[LDA] Li2PbF6 [P-31m, trigonal]: calculated band gap = 2.89 eV
[GW (G0W0@HSE06)] Mg2Al3GaO8 [Cm, monoclinic]: calculated band gap = 7.22 eV
[r²SCAN+D3(BJ)] PdCuZnAl [P4mm, tetragonal]: calculated band gap = 0.00 eV
[HSE06] InAl2NP2(1 0 0) surface [Imm2, orthorhombic], 7.5 Å film: calculated band gap = 2.49 eV
[AM05] Mg2Pd4AuBi(11-20) surface [R-3m, rhombohedral], 6.8 Å film: calculated band gap = 0.00 eV
[HSE06] La2Pt6Ga [C2/m, monoclinic]: calculated band gap = 0.00 eV
[HSE06] Hf4ZnAlN2 [P-6m2]: calculated band gap = 0.00 eV
[PBEsol] Y2Al(0 0 1) surface [Pnma, orthorhombic], 18.7 Å film: calculated band gap = 0.00 eV
[GLLB-SC] chalcopyrite MgSnAs2: calculated band gap = 1.38 eV
[HSE06] Li2O [P42/mnm], (101) surface, 12.4 Å film: calculated band gap = 4.09 eV [experiment: bulk Li2O (Fm-3m): band gap = 8.0 eV]
[HSE06] Mg4PdAl(1 0 0) surface [I422, tetragonal], 16.8 Å film: calculated band gap = 0.00 eV
[HSE06] MnFe4Al3(1 1 0) surface [P4/mmm, tetragonal], 6.0 Å film: calculated band gap = 0.00 eV
[HSE06] MgTiIrAl(1 1 0) surface [F-43m, cubic], 4.4 Å film: calculated band gap = 0.34 eV
[vdW-DF3-opt2] Hf2NbGe [P4/mmm, tetragonal]: calculated band gap = 0.00 eV
[rev-vdW-DF2] Rh2AgZn3 [Cmmm], (010) surface, 6.3 Å film: calculated band gap = 0.00 eV
[HSE06] ZrAuAl2 [Cmcm], (001) surface, 13.4 Å film: calculated band gap = 0.00 eV